LDA gives Ca4PbTe5 (space group I4/mmm) (at 0.5 GPa) a calculated smallest direct gap of 1.306 eV.

PET-OMat-S (machine-learned potential) predicts that orthorhombic TaTi2MoP4 (space group Pmm2, No. 25) (remark: without LO-TO splitting) has a highest optical phonon frequency at Γ of 395 cm⁻¹.

PBEsol predicts that Pt2Au3 (space group R-3m) has a DOS near E_F (about ±0.2 eV) of 0.452 states/eV per atom.

PBEsol predicts that cubic Ag3SbO4 (space group P-43n, No. 218) (-1% uniaxial strain along [110]) has a cell volume per atom of 14.9 Å3/atom.

PBEsol gives orthorhombic AcLuSe3 (space group Cmcm, No. 63) a calculated energy gap of 0.43 eV.

r2SCAN predicts that hexagonal CrNiP (space group P-62m, No. 189) has a magnetic moment of 1.01 Bohr magnetons per atom. When CrNiP (Pnma) is measured, the net moment is 0.272 μB/atom (with 9.7% by weight of a second CrNiP phase, at 4.2 K, from an Arrott plot of magnetisation, on a polycrystal).

PBEsol+D3(BJ) predicts that rhombohedral GeBiTe3 (space group R-3, No. 148) (remark: without LO-TO splitting) has a highest optical phonon frequency at Γ of 293 cm⁻¹.

r²SCAN+D3(BJ)-ATM gives cubic SrCaAl4O8 (space group F-43m, No. 216) (remark: without LO-TO splitting) a highest optical phonon frequency at Γ of 815 cm⁻¹.

DD-RSH-CAM predicts that trigonal AlHfNbO6 (space group P-31c, No. 163) has a calculated energy gap of 4.93 eV.

PET-OMAD-S+D3(BJ) (machine-learned potential) predicts that YVO4 (space group I41/amd) has an average κ_L at 300 K of 8.137 W/m-K, a lattice thermal conductivity perpendicular to the c axis at 300 K of 6.727 W/m-K, a c-axis component of the lattice thermal conductivity tensor at 300 K of 10.96 W/m-K and a κ_l,avg (300 K, no isotope scattering) of 8.146 W/m-K. Experiment gives it a thermal conductivity of 8.9 W/(m K) (in the basal plane, 295 K, quasi-one-dimensional flash method) and a thermal conductivity of 12.1 W/(m K) (along c, 295 K, quasi-one-dimensional flash method).

SevenNet-0+D3(BJ) (machine-learned potential) gives rhombohedral CaHOF (space group R3m, No. 160) a cell volume per atom of 13.5 Å3/atom.

PBEsol predicts that tetragonal BaZnAg3 (space group I4mm, No. 107) has a bulk modulus K of 57 GPa.

HSE06 gives orthorhombic MoRu (space group Pmmn, No. 59) (remark: doubtful: it includes the strain energy of another functional's geometry) a ΔE_f of 0.17 eV atom⁻¹.

PBEsol predicts that cubic SrPd4Ag (space group F-43m, No. 216) (remark: without LO-TO splitting) has a highest optical phonon frequency at Γ of 271 cm⁻¹.

r2SCAN predicts that monoclinic Ca2AuIn3 (space group Cm, No. 8) has a mass density of 6.744 g cm⁻³, a mean distance to the closest neighbouring atom of 2.950 Å, an a of 11.20 Å, a b of 4.791 Å, a c-axis lattice parameter of 7.534 Å and an angle between the a and c axes of the conventional cell of 130.8 deg.

MACE-MPA-0 (machine-learned potential) predicts that Cs2MgC2O6 (space group R-3m) has a minimum optical phonon frequency ω_min at the Γ point (imaginary modes negative) of 46.12 cm⁻¹.